How well do first-principles methods describe K6U5V2O23 (P21/c)?

Volume. Calculations give 16.95 Å³/atom with r2SCAN. Measurements give 16.65 Å³/atom (diffraction).